PBEsol predicts that cesium cadmium chloride [Pm-3m] (keeping the CsCdBr3 lattice) has a shear modulus (Hill average) of 9.58 GPa, a Young's modulus (Hill average) of 23.59 GPa, an elastic constant C11 of 25.72 GPa, an elastic constant C12 of 9.12 GPa and an elastic constant C44 of 10.54 GPa.

When BaTiO3 (Pm-3m) is measured, the Young's modulus is 120 GPa (cubic, ceramic, above Tc), the C11 is 214 GPa (cubic), the C12 is 140 GPa (cubic) and the C44 is 119 GPa (cubic). When BaTiO3 (tetragonal, P4mm) is measured, the shear modulus is 67 GPa (polycrystal, 293 K, isotropic average from single-crystal data). PBE gives cubic BTO (Pmmm initial structure) a shear modulus (Hill average) of 106.9 GPa, a Young's modulus (Hill average) of 263.2 GPa, an elastic constant C11 of 283.3 GPa, an elastic constant C12 of 103.2 GPa and an elastic constant C44 of 119.8 GPa.

PET-MAD-S 1.6 (machine-learned potential) gives HfVSi2 [Pmmm] a shear modulus (Hill average) of 59.13 GPa, a Young's modulus (Hill average) of 155.1 GPa, a Poisson's ratio (Hill average) of 0.311, a longitudinal speed of sound in a polycrystal of 5.251 km/s, a transverse speed of sound in a polycrystal of 2.748 km/s and an elastic Debye temperature of 369.9 K.

In the lab, FeSi (P213) shows a shear modulus of 116.5 GPa (ultrasonic interferometry with synchrotron X-rays), a Young's modulus of 312 GPa (polycrystal, 273 K, flexural resonance), a C11 of 316.7 GPa (single crystal, 300 K), a C12 of 105.8 GPa (single crystal, 6.5 K, ultrasonic pulse-echo) and a C44 of 139.2 GPa (single crystal, 6.5 K, ultrasonic pulse-echo). LAK predicts that ε-FeSi [P213] has a shear modulus (Hill average) of 168.8 GPa, a Young's modulus (Hill average) of 411.2 GPa, an elastic constant C11 of 450.3 GPa, an elastic constant C12 of 138.8 GPa and an elastic constant C44 of 178.2 GPa.

When Fe (Im-3m) is measured, the Poisson's ratio is 0.293 (293 K). When Fe (ferrite, Im-3m) is measured, the Young's modulus is 206 GPa. When Fe (α bcc, Im-3m) is measured, the shear modulus is 82 GPa. PET-OMat-S (machine-learned potential) predicts that iron [Fm-3m] has a shear modulus (Hill average) of 99.89 GPa, a Young's modulus (Hill average) of 229.3 GPa, an elastic constant C11 of 168.5 GPa, an elastic constant C12 of 78.55 GPa, an elastic constant C44 of 169.1 GPa and a Poisson's ratio (Hill average) of 0.148.

SevenNet-l3i5 (machine-learned potential) predicts that Ir2GeSi [Pmn21] has a shear modulus (Hill average) of 46.76 GPa, a Young's modulus (Hill average) of 128.6 GPa, a Poisson's ratio (Hill average) of 0.375, a longitudinal speed of sound in a polycrystal of 4.179 km/s, a transverse speed of sound in a polycrystal of 1.869 km/s and an elastic Debye temperature of 254.3 K.

In the lab, CaO (Fm-3m) shows a shear modulus of 81.2 GPa (cubic), a Young's modulus of 181 GPa (polycrystal, 273 K), a C11 of 223 GPa (NaCl type, single crystal, 298 K, adiabatic), a C12 of 60 GPa (lime, single crystal, 298 K), a C44 of 80.03 GPa (single crystal, 300 K, resonant ultrasound spectroscopy) and a Poisson's ratio of 0.223 (rock salt, 273 K, Hill average of single-crystal constants, ultrasonic pulse). rigid-ion Morse (force field) gives rock-salt quicklime a shear modulus (Hill average) of 65.90 GPa, a Young's modulus (Hill average) of 167.1 GPa, an elastic constant C11 of 269.2 GPa, an elastic constant C12 of 45.59 GPa, an elastic constant C44 of 45.59 GPa and a Poisson's ratio (Hill average) of 0.268.

PBE gives cubic cesium lead triiodide a shear modulus (Hill average) of 6.59 GPa, a Young's modulus (Hill average) of 17.22 GPa, an elastic constant C11 of 35.19 GPa, an elastic constant C12 of 4.72 GPa and an elastic constant C44 of 3.46 GPa.